Computed values

crystal	symmetry	case	method	remark	highest Γ-point phonon frequency [1/cm]	experimental value
tetrataenite (NiFe)	-	-0.5% biaxial strain in the (001) plane	GGA-PBE	without LO-TO splitting	290	-
Pb3CdSSe3	R3m	-	PET-OMAD-S (machine-learned potential)	without LO-TO splitting	197	-
tetragonal ordered Ta$_{0.75}$Nb$_{0.25}$Al	No. 139	-	SevenNet-l3i5 (machine-learned potential)	without LO-TO splitting	321	-
tetragonal Fe$_2$CoNi	No. 123	-	DFT-LDA	without LO-TO splitting	308	-
rhombohedral ordered Sc$_{0.8}$Ga$_{0.2}$N	No. 166	-	PET-OMAD-S (machine-learned potential)	without LO-TO splitting	661	-
zincblende GaAs	-	-	PBE+SOC	without LO-TO splitting	244	highest zone-centre phonon 269.1 cm⁻¹ (polycrystal, 295 K, micro-Raman)
monoclinic InGaBN$_3$	No. 8	-	MACE-MPA-0 (machine-learned potential)	without LO-TO splitting	962	-
Ag2SiTeO6	R3	-	MACE-MPA-0 (machine-learned potential)	without LO-TO splitting	672	-
Cs2SnI6	Fm-3m	+1% biaxial strain in the (110) plane, other dimensions held	GGA-PBE	without LO-TO splitting	150	-
cubic LiPdGa$_2$	No. 225	+1.6% biaxial strain in the (001) plane	GGA-PBEsol	without LO-TO splitting	368	-
tetragonal Pd$_3$Cu	No. 139	-	GGA-PBEsol	without LO-TO splitting	234	-
hexagonal ReSTe	No. 186	-	DFT-LDA	without LO-TO splitting	387	-
GeSi3	R3m	-	Tersoff (force field)	without LO-TO splitting	518	Si0.75Ge0.25 (diamond-type random alloy, Fd-3m): highest zone-centre phonon 502 cm⁻¹ (film, 300 K, Raman scattering)
rutile SnO$_2$	No. 136	+2% biaxial strain in the (001) plane	GGA-PBEsol	without LO-TO splitting	686	unstrained SnO2 (rutile, P42/mnm): highest zone-centre phonon 779.5 cm⁻¹ (powder, 80 K, Raman spectroscopy)
Cd2ZnS2Se	I-4m2	+1% biaxial strain in the (001) plane	PET-OMat-S (machine-learned potential)	without LO-TO splitting	275	-
trigonal ordered In$_{0.5}$Ga$_{0.5}$P$_{0.5}$As$_{0.5}$	No. 156	-	PET-OMAD-S (machine-learned potential)	without LO-TO splitting	311	-
zincblende GaN	-	at 4.5 GPa	DFT-LDA	without LO-TO splitting	571	GaN (F-43m) at ambient pressure: highest zone-centre phonon 552 cm⁻¹
Mg3S2Se	I-4m2	-	MACE-MPA-0 (machine-learned potential)	without LO-TO splitting	335	-
cubic AgMgAuSn	No. 216	-	PET-MAD-S 1.6 (machine-learned potential)	without LO-TO splitting	175	-
scheelite-type LuVO4	I41/a	-	GGA-PBEsol	without LO-TO splitting	825	highest zone-centre phonon 830 cm⁻¹ (Raman)
NiCu2	Fm-3m	-	GGA-PBE	without LO-TO splitting	255	-
half-Heusler HoNiSb	-	-	GGA-PBEsol	without LO-TO splitting	169	-
monoclinic In$_2$GeSiO$_7$	No. 8	+1.5% biaxial strain in the (100) plane, other dimensions held	GGA-PBE	without LO-TO splitting	1020	-
tetragonal YAlN$_2$	No. 123	-	SevenNet-0 (machine-learned potential)	without LO-TO splitting	590	-